DFT results

ordered ScSb0.75As0.25 (Pm-3m) was studied in DFT-LDA, where its atomic volume equals 22.6 A^3/atom. SrMgAg2Al2 (C2/m) was studied in r2SCAN meta-GGA, where its atomic volume equals 22.5 A^3/atom. Within WC, Mn2Mo (I4/mmm) (remark: doubtful) is found to have a mean density of states in a window of roughly ±0.2 eV centred on EF of 1.202 states/eV per atom, a ⟨vF⟩ of 2.485 10⁵ m/s, a spin polarization near EF of -22.44 % and a maximum site-projected spin moment of 2.453 μ_B. Rh2NiSb (I4/mmm) was studied in PBEsol+DMFT, where its largest long-lived d-shell local moment in the paramagnetic state equals 0.407 μ_B, its max. instantaneous d moment equals 1.157 μ_B and its quasiparticle mass enhancement 1/Z equals 1.897. Within MACE-MPA-0 (machine-learned potential), In3Al2N2Sb3 (R3m) (remark: without LO-TO splitting) is found to have a maximum zone-center phonon frequency (no LO-TO splitting) of 687 cm⁻¹. magnesium orthostannate (Pbam) was studied in r2SCAN meta-GGA, where its low-frequency dielectric constant equals 10.2. As measured, Mg2SnO4 (alloy, Fd-3m) has a static permittivity of 7.6 (microwave cavity). Within DFT (PBEsol), In3AlP3As (Cm) is found to have a lowest optical phonon frequency at Γ (imaginary shown as negative) of 66.39 cm⁻¹. SrCuLaSe3 (P21/m) was studied in WC (remark: doubtful: it includes the strain energy of another functional's geometry), where its heat of formation equals -1.61 eV/atom.